Simulation summary

[MACE-MPA-0 (machine-learned potential)] ZnInAl3 (P-1): B0 = 54 GPa
[MACE-MPA-0+D3(BJ) (machine-learned potential)] rhombohedral LaAlO3 (R-3c): mean atomic volume = 10.9 A^3/atom [experiment: volume 10.85 Å³/atom (diffraction)]
[r2SCAN meta-GGA] MgCd2Zn3O6 (Cm), neutral V_Cd (site 2 of 2), 36-atom supercell: cell spin magnetic moment = 2 μ_B, maximum local spin moment = 0.330 μ_B
[GGA-PBE] SnS (Pnma), (0 1 0) surface, 6.0 Å thick: surface energy per unit area = 0.42 J m-2
[optB88-vdW] In3GaN4 (Cm), (010) surface, 5.2 Å film (remark: doubtful: it includes the strain energy of another functional's geometry): surface energy per unit area = 1.58 J m-2
[WC] HgZnTe2 (R3m), (11-20) surface, 4.4 Å thick: calculated lowest direct band-gap energy E_dir = 1.880 eV
[GGA-PBEsol] HfPtSi2 (Pmc2_1) (remark: doubtful: it relaxed to a cell whose proportions differ from the given one's by over 8%): electronic density of states near the Fermi level (within about 0.4 eV) = 0.446 states/eV per atom
[GGA-PBEsol] B2 FeCo (Pm-3m): electronic density of states near the Fermi level (within about 0.2 eV) = 0.760 states/eV per atom, Fermi-surface average of vF = 3.703 10⁵ m/s, spin polarisation near the Fermi level = -59.31 %, maximum local spin moment = 2.714 μ_B [experiment: ordered moment 2.8 μB (for Fe, ordered alloy, approximate, neutron diffraction and magnetization)]
[GGA-PBEsol] Al3InPAs3 (Pm): cell parameter a = 6.644 Å, b-axis lattice constant = 4.034 Å, lattice parameter c = 6.979 Å
[TPSS] Si3H, 2D sheet, Cl substitution at the outermost H sites: calculated energy band gap = 0.80 eV
[GGA-PBE] GeSiC (P3m1), (11-20) surface, 8.3 Å film: electronic density of states near the Fermi level (within about 0.2 eV) = 0.261 states/eV per atom
[MACE-MPA-0 (machine-learned potential)] Zr3C2 (R-3c), neutral Zr vacancy, 30-atom cell, C-rich: formation enthalpy = 3.59 eV
[GGA-PBEsol] Ga10AlInP10As2 (P1), Si_P (site 9 of 10), 1 out of 10: substitution energy = 1.19 eV
[GGA-PBEsol] Zn4HfSiO8 (I-4), neutral Si_i, 28-site supercell, all Δμ = 0 relative to the elemental phases: formation enthalpy = 2.21 eV
[PET-OMAD-S (machine-learned potential)] HfZrRu2Sb2 (R3m), (11-20) surface, 8.8 Å thick: surface energy per unit area = 1.47 J m-2
[MACE-MPA-0 (machine-learned potential)] AlInGa2O6 (R3): G_VRH = 84.91 GPa, Hill-averaged Young's modulus = 220.7 GPa, single-crystal elastic constant C11 = 334.8 GPa, single-crystal elastic constant C12 = 148.6 GPa, single-crystal elastic constant C13 = 103.8 GPa, single-crystal elastic constant C33 = 284.6 GPa
[r2SCAN meta-GGA] NiSi2 (R-3m), Sb_Si, doped with 25% antimony and biaxially strained by -2% in the (111) plane: electronic density of states near the Fermi level (within about 0.4 eV) = 0.353 states/eV per atom
[GGA-PBEsol] Mg2CoZnO4 (Pmm2), Sb_Co, 1 out of 4 (remark: doubtful: the moment doesn't fit the electron count, so bands are partly filled on this k-mesh): cell spin magnetic moment = 2.787 μ_B, maximum local spin moment = 2.318 μ_B
[GGA-PBEsol] ZnSiSb2 (R3m), (11-20) surface, 10.7 Å film: electron work function = 4.50 eV
[WC] eta2-AlCu, (1 0 0) surface, 15.9 Å thick (remark: doubtful: it includes the strain energy of another functional's geometry): surface energy per unit area = 1.89 J m-2
[PET-OMat-S (machine-learned potential)] Ti2NbCN2 (P-3m1): B0 = 263 GPa
[GGA-PBEsol] LuLa (P-6m2), (11-20) surface, 7.1 Å thick: electron work function = 2.91 eV
[HSE06 hybrid DFT] RbFeS2 (C2/c), (0 0 1) surface, 4.8 Å thick: calculated energy band gap = 0.69 eV
[GGA-PBEsol] Zn4SSe2Te (Pmm2), As_Te, 1 out of 4: cell parameter a = 3.988 Å, b-axis lattice constant = 3.945 Å, lattice parameter c = 11.44 Å, mean dopant–neighbour distance over the 4 closest atoms = 2.407 Å, relative change in volume per atom = -1.835 %